Q: What does PBEsol give for Fe2TiHf3 (Amm2) (on the lattice of Hf3TiRu2)?
A: The near-Fermi-level density of states (DOS, window half-width ≈ 0.2 eV) is 1.318 states/eV per atom, the spin polarization near EF is -4.42 % and the largest local spin magnetic moment μ_spin is 0.609 μB.

Task: estimate the HSE06 result for Al2NiCo2Ru (P3m1).
Answer: near-Fermi-level density of states (DOS, window half-width ≈ 0.2 eV) 0.297 states/eV per atom, spin polarization near EF -13.34 % and largest local spin magnetic moment μ_spin 1.659 μB

Q: What does LDA give for Pt4SnS10 (C2/m) (at 3 GPa)?
A: The calculated min. direct gap is 0.623 eV.

Q: What does PBEsol give for Si (Ia-3) (+2.4% uniaxial strain along [001])?
A: The calculated VBM–CBM gap is 0.00 eV.
When unstrained Si (BC8, Ia-3) is measured, the band gap is 0.03 eV (direct).

Q: What does HSE06+D3 give for C8H10O4 (P21)?
A: The cell volume per atom is 8.4 Å³/atom.
Experiment gives it a volume of 8.64 Å³/atom (291 K, diffraction).

Task: estimate the PBEsol result for MgLi2SiTe4 (I-4).
Answer: calculated VBM–CBM gap 1.72 eV

Q: What does r2SCAN give for rock-salt TaC (Fm-3m)?
A: The near-Fermi-level density of states (DOS, window half-width ≈ 0.2 eV) is 0.300 states/eV per atom and the ⟨vF⟩ is 9.969 10⁵ m/s.

Q: What does PET-OMAD-S (machine-learned potential) give for ZrTi2N (Cmmm)?
A: The cell volume per atom is 14.6 Å³/atom.

Q: What does PET-MAD-S 1.6 (machine-learned potential) give for V6C3N (R3)?
A: The cell volume per atom is 10.0 Å³/atom.

Task: estimate the r²SCAN+D3(BJ)-ATM result for C3H9BrSn (P21/m).
Answer: effective mass of electrons 0.57 m_e

Q: What does PBEsol give for a sheet of AmOBr (remark: doubtful)?
A: The work function is 5.28 eV.

Task: estimate the HSE06 result for WTe2 (P-6m2) (-1.5% biaxial strain in the (0001) plane).
Answer: calculated VBM–CBM gap 1.34 eV
As measured, WTe2 (1T') has a band gap of 0.06 eV (monolayer, film, epitaxial, approximate, spin-orbit gap, STS and ARPES).

Task: estimate the r2SCAN result for TiHf3O8 (Pmmm).
Answer: cell volume per atom 10.3 Å³/atom

Q: What does r²SCAN+D3(BJ) give for Hg5Cd3O8 (P1) (at 8 GPa) (remark: doubtful)?
A: The effective mass of electrons is 2.60 m_e.

Q: What does r2SCAN give for Bi2BaO4 (Fd-3m)?
A: The cell volume per atom is 19.6 Å³/atom.

Task: estimate the PBEsol result for Zr2GeP3 (P-4m2).
Answer: lowest optical-branch frequency at the BZ center (negative for an imaginary mode) 80.50 cm-1